Simulation summary

compound & space group & observed & method & remark & enthalpy of formation [eV atom⁻¹] \\
\hline
Nb7C3N4 & P-6m2 & - & PBEsol & - & -0.89 \\
tetragonal NbMoO4 & I-4m2 & - & HSE06 & doubtful: it includes the strain energy of another functional's geometry & -2.13 \\
eulytite (Bi4Si3O12) & - & - & LDA & doubtful: it includes the strain energy of another functional's geometry & -2.35 \\
orthorhombic K2MnI3Cl3 & Fmm2 & - & r2SCAN+rVV10 & doubtful: it includes the strain energy of another functional's geometry & -1.50 \\
monoclinic InGa3P3Sb & Pm & - & r²SCAN & - & -0.33 \\
tetragonal V2NbTa2C5 & I4/mmm & - & PET-OMat-S (machine-learned potential) & - & -0.51 \\
Zr6In4AlGa & I4/mmm & - & r²SCAN & - & -0.47 \\
La3Pt3InSn2 & Amm2 & - & r²SCAN & - & -1.16 \\
orthorhombic Pd2Cd3In3 & Amm2 & - & PET-OMat-S (machine-learned potential) & - & -0.27 \\
tetragonal Rh5Zn4Si & P4/mmm & - & r²SCAN & - & -0.57 \\
PtZn4Ag4 & Cm & - & r2SCAN+D3(BJ)+SOC & doubtful: it includes the strain energy of another functional's geometry & -0.11 \\
orthorhombic Ti3ZnAl & Cmcm & - & LDA & doubtful: it includes the strain energy of another functional's geometry & -0.27 \\
orthorhombic CdZnS2 & Pna2_1 & - & PBEsol & - & -0.73 \\
orthorhombic LaPtGe2 & Cmcm & - & r²SCAN & - & -1.01 \\
wurtzite InN & P6_3mc & formation enthalpy = -0.089 eV/atom (298 K, Barin thermochemical tables) & r2SCAN+rVV10 & doubtful: it includes the strain energy of another functional's geometry & -0.15 \\
tetragonal YLuCu4O8 & I-4 & - & r²SCAN & - & -1.93 \\
NiCuIn4 & P4/mmm & - & PBEsol & - & -0.10 \\
Ta2Pd & Fmmm & - & r2SCAN+SOC & doubtful: it includes the strain energy of another functional's geometry & -0.23 \\
monoclinic MnV5B8 & C2 & - & HSE06 & doubtful & -0.80 \\
orthorhombic CuBiTe3 & Cmc2_1 & - & r²SCAN & - & -0.13 \\
Sc2BiO2 & I4/mmm & - & PBEsol & - & -2.64 \\
monoclinic Au2Ag3Zn6 & C2/m & - & HSE06 & doubtful: it includes the strain energy of another functional's geometry & -0.04 \\
Ga2GeS & I-42d & - & r²SCAN & - & -0.38 \\
monoclinic ScBi3Se6 & P2_1/m & - & SOGGA & doubtful: it includes the strain energy of another functional's geometry & -0.63 \\
tetragonal Ag2GaBS4 & I-4 & - & r2SCAN+rVV10 & - & -0.54 \\
monoclinic Lu5Ir2 & C2/c & - & HSE06 & doubtful: it includes the strain energy of another functional's geometry & -0.78 \\
cubic WMo2Cr & F-43m & - & LDA & doubtful: it includes the strain energy of another functional's geometry & 0.08 \\
hexagonal MoNiAs & P-62m & - & r2SCAN+rVV10 & doubtful: it includes the strain energy of another functional's geometry & -0.23 \\
triclinic Hf2PSeS & P1 & - & rev-vdW-DF2 & - & -1.45 \\
tetragonal Hf2ZrPd4As4 & I-42m & - & MACE-MPA-0+D3(BJ) (machine-learned potential) & - & -0.69 \\
Ge7Sb & R3m & - & r2SCAN+SOC & - & 0.39 \\
monoclinic CsRbAg6Te4 & C2/m & - & LAK & doubtful: it includes the strain energy of another functional's geometry & -0.49 \\